First-principles data

[DFT-r2SCAN] CaPd2P2 (I4/mmm, tetragonal): density of states within about 0.2 eV of the Fermi level = 0.355 states/eV per atom
[DFT-PBEsol] RhPtO4 (Cmmm, orthorhombic): density = 9.506 g/cm³, mean distance to the nearest neighbour = 1.960 Å, lattice constant a = 6.337 Å, lattice constant b = 6.379 Å, lattice constant c = 3.128 Å, mean distance from the Rh site to its 6 nearest neighbours = 1.968 Å
[DFT-r2SCAN] VTiSi2 (Cmmm, orthorhombic), -1.5% uniaxial strain along [001]: density of states within about 0.2 eV of the Fermi level = 0.580 states/eV per atom, mean Fermi velocity = 3.626 10⁵ m/s, energy relative to the unstrained cell = 2.081 meV/atom, uniaxial stress, positive in tension = -3.148 GPa
[GFN1-xTB (tight binding)] Ge3Si (P3m1), -0.5% uniaxial strain along [0001]: lowest optical phonon at the zone centre (negative if imaginary) = 53.65 cm⁻¹
[DFT (LDA)] Ru3Ir2Co (C2/m, monoclinic), +0.5% biaxial strain in the (100) plane: density of states within about 0.2 eV of the Fermi level = 1.063 states/eV per atom, largest spin moment on one atom = 0.001 μB
[PET-OMAD-S (machine-learned potential)] AgIn5Se8 (F-43m): lowest optical phonon at the zone centre (negative if imaginary) = -44.08 cm⁻¹
[DFT-PBE] Pt2NiCu (P-6m2, hexagonal): density = 15.35 g/cm³, mean distance to the nearest neighbour = 2.663 Å, lattice constant a = 2.720 Å, lattice constant c = 8.653 Å, mean distance from the Pt site to its 12 nearest neighbours = 2.696 Å
[DFT-PBE] Nb2C (P-3m1, trigonal), +0.5% biaxial strain in the (0001) plane (remark: without LO-TO splitting): top optical phonon = 599 cm⁻¹
[B3LYP] Na2O (Fm-3m, cubic), +2.4% uniaxial strain along [111], other dimensions held: theoretical smallest direct gap = 3.591 eV
[DFT-PBEsol] AlB2-type LuB2, -0.5% biaxial strain in the (0001) plane: volume = 10.8 Å³ per atom [experiment: unstrained LuB2 (P6/mmm): volume = 11.26 Å³/atom (diffraction)]
[DFT-PBE] Gd2O3 (P-3m1), on the lattice of La2O3: net moment = 2.80 μB per atom
[DFT-PBE] Cs6Cr2O5 (Cm, monoclinic): largest spin moment on one atom = 1.949 μB